Computed values

With PET-OMAD-S (machine-learned potential), we obtain for SiGe (R$\bar{3}$m) an elastic constant C44 of 39.13 GPa, a Poisson's ratio (Hill average) of 0.255, a Vickers hardness (empirical estimate) of 6.739 GPa, a longitudinal speed of sound in a polycrystal of 5.876 km/s, a transverse speed of sound in a polycrystal of 3.369 km/s and an elastic Debye temperature of 402.2 K.
Calculations on AlB2-type ZrB$_2$ (+0.5% biaxial strain in the (10-10) plane) with PBEsol yield a phonon-limited resistivity at 300 K of 5.0 μΩ cm. In experiments on unstrained ZrB2 (C32, P6/mmm), the resistivity is 9 μΩ cm (293 K).
Calculations on AgCuAl (P3m1) with PET-OMat-S (machine-learned potential) yield an elastic constant C44 of 31.85 GPa, a Poisson's ratio (Hill average) of 0.366, a longitudinal speed of sound in a polycrystal of 4.534 km/s, a transverse speed of sound in a polycrystal of 2.084 km/s and an elastic Debye temperature of 282.7 K.
With PET-MAD-S 1.6 (machine-learned potential), we obtain for Ta2GeSi3 (P4mm) (remark: without LO-TO splitting) a highest zone-center phonon of 325 cm⁻¹.
With LDA, we obtain for gahnite (ZnAl$_2$O$_4$) (+2.4% uniaxial strain along [001], other dimensions held) an energy relative to the unstrained cell of 4.966 meV/atom and a uniaxial stress, positive in tension of 7.084 GPa.
Calculations on α-GeTe (R3m) (-0.75% biaxial strain in the (0001) plane) with PBE0@PBE yield a calculated band gap of 1.21 eV. In the lab, unstrained GeTe (distorted rock salt, R3m) shows a band gap of 0.6 eV.
Calculations on W$_2$Ag (I4/mmm) with PBEsol yield a volume of 15.9 Å³ per atom.
With MACE-MPA-0 (machine-learned potential), we obtain for TaVC$_2$ (P$\bar{3}$m1) (remark: without LO-TO splitting) a highest zone-center phonon of 615 cm⁻¹.
Calculations on NiTi$_2$ (P$\bar{3}$m1) with MEAM (force field) (remark: without LO-TO splitting) yield a highest zone-center phonon of 241 cm⁻¹.
With RPBE, we obtain for rock-salt BaS (Fm$\bar{3}$m) (-0.75% biaxial strain in the (111) plane) a hole mass (harmonic mean over directions) of 0.617 m_e.
With PET-OMat-S (machine-learned potential), we obtain for Ti$_3$CdC (Pm$\bar{3}$m) a lowest optical phonon at the zone centre (negative if imaginary) of 154.6 cm⁻¹.
With r2SCAN+rVV10, we obtain for antifluorite Rb2S (Fm-3m) (at 6 GPa) a volume of 31.2 Å³ per atom. Measurements on Rb2S (Fm-3m) at ambient pressure find a volume of 37.31 Å³/atom (diffraction).